Computed values

compound	space group	theory	remark	mean atomic volume [Å^3/atom]	measured
Bi2SSb2Te5	Pm	MACE-MPA-0+D3(BJ) (machine-learned potential)	-	32	-
AuBiTe4	P2/m	DFT-PBEsol	-	30	-
AlN	-	MACE-MPA-0 (machine-learned potential)	-	11	volume = 10.43 Å³/atom (diffraction)
hexagonal CW	-	SevenNet-l3i5 (machine-learned potential)	-	11	volume = 10.38 Å³/atom (diffraction)
OZn	-	DFT-PBE	-	12	volume = 11.90 Å³/atom (293 K, diffraction)
AlMn8Nb2Zr	P3m1	DFT-PBE	-	13	-
Ba2F2ICl	P4mm	SevenNet-l3i5 (machine-learned potential)	-	28	-
AsNb2P	Imm2	DFT-PBEsol	-	16	-
In3AlAs4	Cm	PET-MAD-S 1.6 (machine-learned potential)	-	27	-
CoCuN4Sr4	C2/m	MACE-MPA-0 (machine-learned potential)	-	18	-
galena (PbS)	Fm-3m	DFT-PBEsol	-	26	volume = 26.15 Å³/atom (diffraction)
AsCa4I2P	C2/m	PET-OMat-S (machine-learned potential)	-	31	-
Co9Ta2W	R-3m	MACE-MPA-0 (machine-learned potential)	-	12	-
rock-salt MgS	Fm-3m	PET-OMAD-S (machine-learned potential)	-	17	volume = 17.61 Å³/atom (diffraction)
EuSe4V	I4_1/amd	DFT-PBEsol	-	28	-
GeN8Si5	Pm	PET-OMat-S (machine-learned potential)	-	11	-
AlGaIn3P5	Pm	MACE-MPA-0+D3(BJ) (machine-learned potential)	-	24	-
N3Nb2Ta	Amm2	DFT-PBE	-	11	-
InN2Sc	P3m1	DFT-PBEsol	-	14	-
GaO3Sc	Cm	MACE-MPA-0 (machine-learned potential)	-	12	-
LiScTe2	R3m	DFT-PBEsol	-	32	-
ClK2PPb	Cmmm	SevenNet-l3i5 (machine-learned potential)	doubtful: it relaxed to a cell whose proportions differ from the given one's by over 8%	35	-
GeP4Si2	P2_1/m	PET-OMAD-S (machine-learned potential)	-	22	-
FeCo2Se4	C2/m	DFT-PBE	-	17	-
Al2PAs	R3m	DFT-PBE	-	22	-
zinc-blende BiGa	-	MACE-MPA-0 (machine-learned potential)	-	32	-
CaMgSe2	P4/mmm	SevenNet-0 (machine-learned potential)	-	24	-
Al2Ga2InP5	Cm	DFT-PBE	-	22	-
BiF4Tl	P-42_1m	DFT-PBE	-	23	-
Cs3FTe	Pm-3m	DFT-PBEsol	-	38	-
CGeSi2	P6_3mc	DFT-PBEsol	-	15	-
thiogallate-type Al2CdSe4	-	LAK	-	27	volume = 25.20 Å³/atom (diffraction)